DFT results

At the PBEsol+U+SOC level, Li6UO6 in R-3m (+1% biaxial strain in the (0001) plane) shows a calculated smallest direct gap of 2.850 eV.
At the HSE06 level, guanajuatite (bismuth selenide) (+1.5% biaxial strain in the (001) plane, other dimensions held) shows a calculated smallest direct gap of 1.458 eV. In experiments on unstrained Bi2Se3 (quintuple-layer structure, R-3m), the band gap is 0.3 eV (ARPES).
At the HSE06+D3(BJ) level, H₂IK in P2₁/m shows a calculated smallest direct gap of 5.463 eV.
At the r2SCAN level, Cu₂K₂S₄Th in C2/m shows a calculated smallest direct gap of 1.304 eV. In experiments on Cu2K2S4Th (C2/m), the optical gap is 2.17 eV (at an unstated temperature, by optical spectroscopy).
According to evGW@r2SCAN, Al₃In₂N₅ in C2/m has a calculated smallest direct gap of 3.570 eV.
At the HSE06 level, scheelite-type CaMoO4 in I41/a shows a calculated smallest direct gap of 5.049 eV. Experimentally, it has a band gap of 3.87 eV (powder, optical band gap).
At the M06-SX level, beryllium selenide in P3̄m1 (on the lattice of BeS) shows a calculated smallest direct gap of 5.125 eV and an orientationally averaged effective hole mass (harmonic average) of 0.414 m_e. Measurements on unstrained BeSe (zincblende, F-43m) find a smallest direct gap of 5.5 eV (direct gap at zone centre).
According to CAM-B3LYP, O₇SSn₄ in R3 has a calculated smallest direct gap of 4.493 eV and a median energy of optical transitions of 11.67 eV.
According to HSE06, Ag₃LaSb₂ in P3̄m1 (+2.25% shear strain between [1-100] and [11-20]) (remark: doubtful: the gap is so narrow that the bands may be crossed or inverted) has a calculated smallest direct gap of 0.746 eV.
According to rev-vdW-DF2, As₄O₇S in P1̄ has a calculated smallest direct gap of 2.531 eV.
At the evGW0@r2SCAN level, SrAg2Te2 in P-3m1 shows a calculated smallest direct gap of 1.816 eV.
At the PBEsol level, MgHg2Be2Te5 in R3m (at 1 GPa) shows a calculated smallest direct gap of 0.631 eV.
At the r2SCAN0 level, C₄Te₆ in P2₁/c shows a calculated smallest direct gap of 1.671 eV.
At the HLE16 level, Sc3Y2Ga2N7 in R3m shows a calculated smallest direct gap of 1.506 eV.
At the HSE12s level, silver phosphate in P4̄3m shows a calculated smallest direct gap of 3.262 eV.
According to HSE06, AgNCO in R3m has a calculated smallest direct gap of 3.181 eV.
According to PBE0, Pb₄Se₃SnTe₂ in R3̄m has a calculated smallest direct gap of 1.253 eV.
At the HSE06+D3 level, carbon dioxide-III in Cmce (at 6 GPa) shows a calculated smallest direct gap of 9.331 eV.
At the HSE06 level, 3R-copper indium oxide (-1.5% uniaxial strain along [1-100]) shows a calculated smallest direct gap of 2.640 eV.
According to B3LYP, CaSe₃Sn₂ in P3̄m1 has a calculated smallest direct gap of 1.387 eV and a median energy of optical transitions of 4.193 eV.
At the HSE06 level, CdHgSe₈Si₂Tl₄ in P4̄2m shows a calculated smallest direct gap of 1.442 eV, an orientationally averaged effective hole mass (harmonic average) of 0.678 m_e and a median energy of optical transitions of 4.895 eV.
According to HSE06, Cu₄Hf₂STe₅ in Cm has a calculated smallest direct gap of 0.985 eV.
According to r2SCAN50, Ba₂ClKO₆ in R3̄m has a calculated smallest direct gap of 7.601 eV and a median energy of optical transitions of 15.97 eV.
At the r2SCAN level, Ga4P3As in I-42m shows a calculated smallest direct gap of 1.830 eV.
According to mTASK, Al₄InNP₄ in R3m has a calculated smallest direct gap of 1.111 eV.
According to GW (G0W0@r2SCAN), As₇BGa₆ in R3m (on the lattice of Al6BAs7) has a calculated smallest direct gap of 0.657 eV.
According to PBEsol, Y2SnGeO7 in Cm has a calculated smallest direct gap of 3.442 eV.
According to HSE06, BrCa₄ClH₆ in C2/m has a calculated smallest direct gap of 2.800 eV.
According to GW (G0W0@r2SCAN), C₂₀H₂₄N₄O₁₀ in P1̄ has a calculated smallest direct gap of 4.261 eV.
According to r2SCAN, AsGa₃In₃P₅ in P3m1 (+2% uniaxial strain along [1-100]) has a calculated smallest direct gap of 0.884 eV.
According to PBEsol, MgO₄Zn₃ in Pm (+0.75% uniaxial strain along [001]) has a calculated smallest direct gap of 1.207 eV. Experimentally, Mg0.25Zn0.75O (alloy, wurtzite, P63mc) has a band gap of 3.8 eV (film, 300 K, optical absorption).
At the HSE06 level, kesterite CZTSe (+2.25% biaxial strain in the (110) plane) shows a calculated smallest direct gap of 0.630 eV. When unstrained Cu2ZnSnSe4 (I-4) is measured, the band gap is 1.0 eV (direct).